First-principles data

OFR2 gives MgHg3Se4 [R3m] an average volume per atom of 28.2 Å3/atom.
r2SCAN+rVV10 gives L12 Ni3Ge [Pm-3m] a computed energy gap of 0.00 eV.
vdW-DF-cx gives trigonal O8 Sr1 Zn7 [P3m1] a reciprocal of the direction-averaged inverse hole effective mass of 0.635 m₀.
PBEsol gives tetragonal Co1 Si2 Ta2 [P4/mbm] a bulk elastic modulus of 226 GPa.
HSE06+D3(BJ) predicts that MoS2 [R-3m] (on the lattice of NbS2) has an elastic constant C13 of 3.09 GPa, an elastic constant C33 of 56.19 GPa, an elastic constant C44 of 16.64 GPa and an isotropic Poisson ratio (VRH) of 0.110.
PBEsol predicts that orthorhombic Au1 Cu2 Pd6 Sn3 [Pmmm] (remark: without LO-TO splitting) has a highest-frequency Γ mode without LO–TO splitting of 203 cm-1.
PBEsol gives tetragonal KCoF₃ (potassium cobalt fluoride) [P4/mmm] (+1.5% [001] uniaxial strain) a density of states within about 0.4 eV of the Fermi energy of 0.679 states/eV per atom, a max. atomic spin moment m_s of 2.636 μB, an energy difference ΔE with respect to the unstrained lattice of 0.765 meV atom⁻¹ and a uniaxial stress (tension positive) of 1.629 GPa. Measurements on unstrained KCoF3 (P4/mmm) find an ordered moment of 3.33 μB (powder, for Co, neutron diffraction).
PBEsol predicts that orthorhombic YbI₂ (ytterbium(II) iodide) [Pnnm] has a bulk elastic modulus of 21 GPa.
HSE06 predicts that Pr2ZrO2 [I4/mmm] (remark: doubtful: it relaxed to a cell whose proportions differ from the given one's by over 8%) has a total magnetic moment per atom of 1.57 μ_B/atom.
PBEsol+DMFT gives hexagonal Mo1 Si1 Ta1 [P6̄2m] a largest long-lived d-shell local moment in the paramagnetic state of 0.082 μB, a largest instantaneous d-electron local moment of 1.709 μB and a quasiparticle mass renormalization of 1.073.
HSE12s gives trigonal Co3 Cu5 Pt4 [P3m1] (in the unit cell of Co₃Ag₄Cu₅) (remark: doubtful: the cell isn't fully relaxed) a computed energy gap of 0.00 eV.
MVS predicts that trigonal Ba3 Hf1 O9 Sc2 [P3̄m1] (biaxial ε_∥ = +1%, (0001) plane) has a computed energy gap of 0.00 eV.